1. Hf2CoIn (space group P4/mmm), spins alternating (100) planes: DFT (PBEsol) theoretical VBM–CBM gap 0.00 eV
2. alpha-PbO2-type SnO2 (space group Pbcn), +2.4% uniaxial strain along [001]: LAK theoretical VBM–CBM gap 2.23 eV; vs observed: SnO2 (Pbcn): band gap = 3.74 eV (film, optical transmission)